Simulation summary

Zn2AlGa3Se4S4 [P222]
functional: DFT-PBEsol
bulk modulus: 52 GPa

Mg3Zr2TaZn3Sn3 [P-1]
functional: DFT-r2SCAN
bulk modulus: 92 GPa

TiRh3In2 [P4/mmm]
functional: DFT-PBEsol
bulk modulus: 181 GPa

Li3Ag8 [C2/m]
functional: PET-OMAD-S (machine-learned potential)
bulk modulus: 77 GPa

hexagonal lutetium sesquioxide
functional: DFT-r2SCAN
bulk modulus: 166 GPa
measured: Lu2O3 (Ia-3): bulk modulus 144 GPa (powder, equation of state)

MgCeSn2 [I-42m]
functional: MACE-MPA-0 (machine-learned potential)
bulk modulus: 52 GPa

BaAu3TlIn2 [Pm]
functional: DFT-r2SCAN
bulk modulus: 61 GPa

K2InCl3 [Immm]
functional: DFT-HSE06
bulk modulus: 18 GPa

Ba2SrBi2 [P-3m1]
functional: MACE-MPA-0 (machine-learned potential)
bulk modulus: 18 GPa

LaMn2GeSi [I4mm]
functional: DFT-r2SCAN
remark: doubtful
bulk modulus: 70 GPa

Hf2RhAu3 [P4mm]
functional: DFT-PBEsol
bulk modulus: 186 GPa

LaCoPb2Si [Fmm2]
functional: DFT-PBEsol
bulk modulus: 81 GPa

BaP3 [C2/m]
functional: DFT-PBEsol
bulk modulus: 47 GPa

Ca2Pd3Ga [R-3m]
functional: DFT-PBEsol
bulk modulus: 99 GPa

Li4Sr4BiSb3 [I4mm]
functional: HSE12
bulk modulus: 35 GPa

pyrochlore In2Ir2O7
functional: DFT-r2SCAN
bulk modulus: 215 GPa

Ti2AgAl3 [Cmmm]
functional: EAM (force field)
remark: doubtful: it relaxed to a cell whose proportions differ from the given one's by over 8%
bulk modulus: 70 GPa

Pd8Al [I4/mmm]
functional: MACE-MPA-0 (machine-learned potential)
bulk modulus: 152 GPa

Ag2Au6Al [Immm]
functional: EAM (force field)
bulk modulus: 143 GPa

Sc2BiS [R-3m]
functional: DFT-PBEsol
bulk modulus: 84 GPa

CuPdCo8Ni [Cm]
functional: EAM (force field)
bulk modulus: 168 GPa

Fe5Co4Pd [P4/m]
functional: DFT-PBEsol
bulk modulus: 204 GPa

Co5Pd [P4/mmm]
functional: DFT-PBEsol
bulk modulus: 229 GPa

ScPd6Ge2 [P-62m]
functional: PET-OMAD-S (machine-learned potential)
bulk modulus: 155 GPa

Ge5S2Se2Te [Cm]
functional: DFT-PBEsol
bulk modulus: 45 GPa

Ta2WCo9 [P-3m1]
functional: PET-OMat-S (machine-learned potential)
bulk modulus: 230 GPa

Sr2AuAl [R3m]
functional: PET-MAD-S 1.6 (machine-learned potential)
bulk modulus: 33 GPa

Be2ZnCd2SSe4 [Cm]
functional: PET-OMat-S (machine-learned potential)
bulk modulus: 57 GPa

Pt3AgCu4 [Pmm2]
functional: SevenNet-l3i5 (machine-learned potential)
bulk modulus: 171 GPa

Pt3ZnPb2 [Cmcm]
functional: SevenNet-l3i5 (machine-learned potential)
remark: doubtful: it relaxed to a cell whose proportions differ from the given one's by over 8%
bulk modulus: 94 GPa

Cs2CaSe2 [Ibam]
functional: DFT-PBEsol
bulk modulus: 18 GPa

In4Ga4N7As [Pm]
functional: GFN1-xTB (tight binding)
bulk modulus: 81 GPa